DFT results

In the lab, NiFe2O4 (Fd-3m) shows a thermal conductivity of 12.3 W/(m K) (polycrystal, 93.3% dense, 300 K, laser flash diffusivity). In the lab, NiFe2O4 (inverse spinel, Fd-3m) shows a thermal conductivity of 3.8 W/(m K) (298 K, approximate value).
Task: estimate the Boltzmann equation in PET-OMat, on a structure that the potential relaxed and DFT didn't result for inverse spinel NiFe2O4 (Imma) (temperature: 300) (remark: without scattering by spins).
Answer: mean lattice thermal conductivity κL at 300 K (BTE, machine learning potential) 21.80 W/(m·K), lattice thermal conductivity along the most conductive direction at 300 K from the Boltzmann transport equation with a machine-learned potential 22.72 W/(m·K), lattice thermal conductivity along the least conductive direction at 300 K (BTE, machine-learned potential) 20.43 W/(m·K), lattice thermal conductivity anisotropy ratio κ_max/κ_min at 300 K (BTE, machine-learned potential) 1.11, mean phonon thermal conductivity κph at 300 K for isotopically pure material (Boltzmann transport, machine-learned force field) 22.02 W/(m·K) and aa component of the lattice thermal conductivity tensor at 300 K (phonon Boltzmann equation, ML interatomic potential) 22.72 W/(m·K)

Task: estimate the r2SCAN result for Ag2CuSbTe4(102) surface (I-42m).
Answer: WF 5.2 eV

Task: estimate the Boltzmann equation in the hybrid HSE06 result for ZnBe3Te4 (P-43m).
Answer: off-diagonal share of the lattice thermal conductivity at 300 K in an HSE06 BTE calculation 0.77 %, lattice thermal conductivity anisotropy ratio κ_max/κ_min at 300 K (BTE, HSE06) 1.00, lowest principal lattice thermal conductivity κ_lat at T = 300 K with the HSE06 hybrid functional 25.61 W/(m·K), mode-averaged relative phonon linewidth ⟨Γ/ω⟩ (HSE06 + BTE, 300 K) 0.42 % and direction-averaged lattice thermal conductivity κ_lat at 300 K from the HSE06 phonon BTE 25.61 W/(m·K)

Task: estimate the r2SCAN result for Y4Fe2InGe4 (C2/m).
Answer: computed energy band gap 0.0 eV

Q: What does r2SCAN give for SrZn2O3 (Immm)?
A: The highest principal lattice thermal conductivity (LTC) at 300 K from an r2SCAN phonon BTE calculation is 5.00 W/(m·K).

Task: estimate the r2SCAN result for Fe8Co2Ga(112) surface (C2/m).
Answer: WF 4.8 eV

Task: estimate the r2SCAN, with independent particles result for ZrCu4Ag (F-43m) (gap: HSE06).
Answer: thickness giving an optical density (OD) of 3 at a wavelength of 193 nm 57 nm, film refractive index at 193 nm 1.09 and imaginary part of the film's refractive index at 193 nm 1.96

Q: What does r2SCAN give for MgIrO4 (P21/c)?
A: The max. atomic moment is 0.76 Bohr magnetons, the magnetisation μ0M is 0.00 T, the magnitude of the spin polarization at the Fermi level is 0.00 % and the E(lowest non-FM order) − E(FM) is -73 meV per magnetic atom.

Task: estimate the r2SCAN result for Hf4GaSi (P4/mcc).
Answer: crystal density 11.83 g/cm3, signed distance to the hull of all other phases (positive above) -2 meV atom⁻¹, cohesive energy (E_coh) 6.17 eV per atom and total DOS at the Fermi energy 0.59 per eV per atom

Task: estimate the PBEsol result for LaCo2Ga9(20-21) surface (P6/mmm) (spin-paired calculation).
Answer: WF 4.3 eV

Task: estimate the r2SCAN+rVV10 result for Nb3AlC2(0001) surface (P63/mmc).
Answer: specific surface energy 2.7 J/m²

Experimentally, Nb2O5 (phase not stated) has an ionisation energy of 7.79 eV.
Task: estimate the r2SCAN result for R-Nb2O5(311) surface.
Answer: E_vac − E_VBM 8.9 eV

In experiments on CaPtGa (Pnma), the volume is 20.14 Å³/atom (diffraction).
Q: What does r2SCAN give for CaPtGa (Pnma)?
A: The V/N is 20 A^3/atom.

In the lab, GaN (wurtzite, P63mc) shows a hole mass of 0.8 m_e (approximate).
Task: estimate the a calculation of effective masses (r2SCAN on HSE06's structure, without spin-orbit coupling) result for zinc-blende GaN (F-43m).
Answer: minimum energy spacing between the highest and second-highest valence bands near the band edge 0.00 eV, hole effective mass in the lightest direction 0.92 m_e, largest principal effective mass of holes 0.92 m_e, energy separation between the VBM and the opposite-spin valence band edge 0.00 eV and splitting between the top two valence bands at the VBM 0.00 eV

Q: What does HSE06 give for ScGaO3 (C2/m) (temperature: 300)?
A: The lattice thermal conductivity along the c axis at 300 K (BTE, HSE06) is 18.99 W/(m·K).

Task: estimate the linear response in r2SCAN result for ZrTa5C6 (C2/m).
Answer: λe-ph 0.81

Task: estimate the HSE06 result for CaPbO3 (Pnma).
Answer: computed minimum vertical gap between the valence and conduction bands 1.71 eV

Task: estimate the r2SCAN+U result for GaV3O9 (C2/c).
Answer: V/N 15 A^3/atom

Task: estimate the HSE06 result for CuAu-ordered Ga0.5Al0.5As.
Answer: computed energy band gap 1.8 eV

Q: What does r2SCAN give for ε-Ag3Sn(001) surface?
A: The specific surface energy is 0.7 J/m².

Q: What does r2SCAN give for Co2NiGe2(211) surface (Pmma)?
A: The WF is 4.6 eV.

Q: What does r2SCAN give for BaCaGe(100) surface (Pnma)?
A: The specific surface energy is 0.6 J/m².

Q: What does optB86b-vdW give for NaAg2Te2 (P-3m1)?
A: The magnetization M is 0.0 Bohr magnetons per atom.

Task: estimate the the Boltzmann equation for a metal (r2SCAN, scaled by Ziman's formula, with PBEsol's spin-orbit correction) result for Hf2GaSb3 (P-4m2).
Answer: r2SCAN Ziman electron-phonon resistivity at 77 K, SOC-corrected where applicable 6.76 μΩ·cm

Q: What does r2SCAN+U give for BaV3O8 (P21/m) (remark: without scattering by spins)?
A: The lattice thermal conductivity along the a axis at 300 K from the Boltzmann transport equation with r2SCAN+U is 1.29 W/(m·K), the r2SCAN+U phonon thermal conductivity in the b direction at 300 K from the Boltzmann transport equation is 1.97 W/(m·K), the κL along c at 300 K (r2SCAN+U, phonon BTE) is 0.89 W/(m·K), the maximum directional κL at 300 K from the r2SCAN+U phonon Boltzmann transport equation is 1.97 W/(m·K) and the r2SCAN+U BTE mean phonon thermal conductivity at 300 K neglecting phonon-isotope scattering is 1.38 W/(m·K).

Q: What does HSE06 give for KAlSi3O8 (P-1)?
A: The computed energy band gap is 6.8 eV.

Task: estimate the HSE06 with independent particles result for Ag2ZnSiTe4 (I-4).
Answer: electronic dielectric constant ε∞ (HSE06, IPA) 7.97 and α_HSE06(248 nm) 91.50 per μm

Experimentally, MnF2 (P42/mnm) has a formation enthalpy of -189 kcal/mol (single crystal, 298 K).
Task: estimate the r2SCAN+U result for rutile MnF2 (P42/mnm).
Answer: E_form -3.0 eV per atom

Q: What does r2SCAN with independent particles and HSE06's gap give for Sr2GaTaO6 (I4/m) (gap: HSE06, wavelength: 589, thickness: 500)?
A: The spread of the absorption onset energy E_onset between polarisations is 0.06 eV, the α(589 nm) is 0.00 per μm, the maximum theoretical power conversion efficiency (PCE) of a solar absorber layer 500 nm thick is 0.0 %, the high-frequency dielectric constant ε∞ in the independent-particle approximation is 3.96 and the Abbe's number is 41.3.

Q: What does HSE06 give for KZnAs (P63/mmc)?
A: The aa component of the lattice thermal conductivity tensor at 300 K (phonon Boltzmann equation, DFT-HSE06) is 4.42 W/(m·K), the lattice contribution to the thermal conductivity along b at 300 K (Boltzmann transport, HSE06 hybrid functional) is 4.42 W/(m·K), the lattice thermal conductivity along the c axis at 300 K (BTE, HSE06) is 1.32 W/(m·K), the Λ at κ_cum/κL = 0.5 (HSE06 phonon BTE, 300 K) is 19.4 nm, the average isotopically pure lattice thermal conductivity at 300 K (BTE, HSE06) is 3.44 W/(m·K) and the fraction of the scattering of heat-carrying phonons arising from four-phonon (4ph) processes in an HSE06 Boltzmann transport calculation at 300 K is 18.1 %.

As measured, AgAlS2 (I-42d) has a band gap of 3.13 eV (chalcopyrite).
Q: What does HSE06 give for chalcopyrite AgAlS2?
A: The computed minimum vertical gap between the valence and conduction bands is 3.17 eV.

Q: What does HSE06 give for GaAlAsP (Cc)?
A: The computed minimum vertical gap between the valence and conduction bands is 2.13 eV.